Computed values

lanthanum copper oxyselenide in P4/nmm, -1.5% biaxial strain in the (110) plane by DFT (LDA) -> hole mass (harmonic mean over directions) 0.544 m_e; vs measured: LaCuOSe (P4/nmm): hole mass = 1.6 m_e (film, 1.7e+21 carriers per cm³, Mg-doped, degenerate, Drude analysis with Hall data, free-carrier absorption)
gallium monoselenide, two-dimensional (2D) nanosheet, +1% uniaxial strain along a shortest lattice vector by DFT-PBEsol -> lowest optical phonon at the zone centre (negative if imaginary) 53.28 cm⁻¹
MnAg in R-3m by LDA (VWN) (remark: not the ground state) -> net magnetic moment 1.84 μB/atom
SnSi2 in I-4m2, on the lattice of GeSi2 by DFT-PBEsol -> density of states within about 0.2 eV of the Fermi level 0.043 states/eV per atom, shear modulus (Hill average) 35.48 GPa, Young's modulus (Hill average) 97.80 GPa, elastic constant C11 187.0 GPa, elastic constant C12 103.5 GPa, elastic constant C13 116.2 GPa
Ba2RuTaO6 in Fm-3m, +3% uniaxial strain along [001] by PET-OMat-S (machine-learned potential) -> volume 13.9 Å³/atom
CoIr2Si6 in P-3m1 by DFT-PBEsol -> density 7.880 g/cm³, mean distance to the nearest neighbour 2.358 Å, lattice constant a 3.893 Å, lattice constant c 9.824 Å, mean distance from the Ir site to its 8 nearest neighbours 2.449 Å
Y2Ga3N5 in I4/mmm by DFT-PBEsol (remark: doubtful) -> hole mass (harmonic mean over directions) 0.408 m_e
rock salt rubidium fluoride by PBEsol+SOC -> computed smallest direct gap 5.715 eV; vs measured: band gap = 10.3 eV
vanadyl molybdate in Amm2 by LAK -> computed band gap 0.00 eV; vs measured: VMoO5 (P4/n): optical gap = 0.9 eV (direct allowed extrapolation, lower of two edges, photoacoustic spectroscopy)
PbCdSSe in R3m by DFT-PBEsol -> computed smallest direct gap 0.836 eV
TaNb3P4 in Pmm2, +2.4% biaxial strain in the (010) plane by DFT (r2SCAN) (remark: doubtful: the k-mesh, or the interpolation on it, may be too coarse) -> density of states within about 0.2 eV of the Fermi level 0.121 states/eV per atom
WMoSiN in R3m, at 1.5 GPa by DFT-PBEsol -> volume 12.1 Å³/atom
rock salt tin antimonide in Fm-3m by PET-OMAD-S (machine-learned potential) -> bulk modulus 55 GPa
ordered Cd0.5Mg0.5S0.5Se0.5 in P3m1, +0.75% biaxial strain in the (0001) plane by DFT-PBE -> volume 26.7 Å³/atom
ZnInAlS4 in I-4 by HSE06@PBE -> computed band gap 3.40 eV
ordered Hg0.5Zn0.5Se0.25Te0.75 in R3m by Stillinger-Weber (force field) -> shear modulus (Hill average) 17.88 GPa, Young's modulus (Hill average) 47.83 GPa, elastic constant C11 76.46 GPa, elastic constant C12 37.70 GPa, elastic constant C13 34.39 GPa, elastic constant C33 75.29 GPa
CoAuBi4 in C2/m by vdW-DF2 -> volume 29.6 Å³/atom
SiGe in P63mc, -4.5% biaxial strain in the (0001) plane by GFN1-xTB (tight binding) -> energy relative to the unstrained cell 53.46 meV/atom, mean in-plane stress, positive in tension -8.707 GPa
Al2PSb in R3m by HSE03 -> computed smallest direct gap 0.954 eV
laurionite (HPbOCl), +2.25% shear strain between [001] and [010] by rev-vdW-DF2 -> mean electron effective mass 0.86 m_e
zirconium nickel stannide half-Heusler by DFT-PBEsol -> density 7.978 g/cm³, mean distance to the nearest neighbour 2.628 Å, lattice constant a 6.070 Å, mean distance from the Ni site to its 8 nearest neighbours 2.628 Å; vs measured: density = 7.81 g/cm³ (MgAgAs type, X-ray density, X-ray powder diffraction), a = 6.108 Å (laboratory powder XRD)
PdAu in R-3m, +1.2% uniaxial strain along [1-100] by DFT (r2SCAN) (remark: doubtful: the average over energy may be far from the value at the Fermi level itself, and can even change the other way) -> density of states within about 0.2 eV of the Fermi level 0.591 states/eV per atom
WSSe in P-6m2, P-6m2 order with 35% unlike pairs by PET-OMAD-S+D3(BJ) (machine-learned potential) -> volume 17.6 Å³/atom
wurtzite GaSb in P63mc by DFT (r2SCAN) -> elastic Debye temperature 264.7 K; vs measured: GaSb (F-43m): Debye temperature = 265 K (bulk value)
ordered Sn0.2Ge0.1Si0.7 in Cm, +2% biaxial strain in the (010) plane by HSE06@PBE -> computed band gap 0.69 eV
VMo4Si10 in I4/mmm, -0.8% uniaxial strain along [001] by DFT-PBEsol -> mean transverse strain 0.151 %
zinc blende aluminum monophosphide, -2% biaxial strain in the (110) plane by DFT-PBE -> lowest optical phonon at the zone centre (negative if imaginary) 436.7 cm⁻¹
CuPt-ordered GaP0.5As0.5, +3% uniaxial strain along [0001], other dimensions held by HSE06@PBE -> computed smallest direct gap 1.131 eV; vs measured: GaP0.5As0.5 (alloy, F-43m): smallest direct gap = 2.04 eV (polycrystal, 1e+17 carriers per cm³, 300 K, electroreflectance)
TiNbC2 in R-3m by DFT-PBEsol -> density 6.538 g/cm³, mean distance to the nearest neighbour 2.179 Å, lattice constant a 3.096 Å, lattice constant c 15.13 Å, mean distance from the Nb site to its 6 nearest neighbours 2.204 Å
TiSnS4 in P-3m1, +2.4% biaxial strain in the (0001) plane by PBE+D3(BJ) (remark: doubtful: the gap is so narrow that the bands may be inverted) -> hole mass (harmonic mean over directions) 0.605 m_e
TaNb2C3 in P-6m2 by PET-OMat-S (machine-learned potential) -> volume 11.7 Å³/atom
Er4NiAs in P4/mcc by DFT-PBE -> formation energy -0.56 eV/atom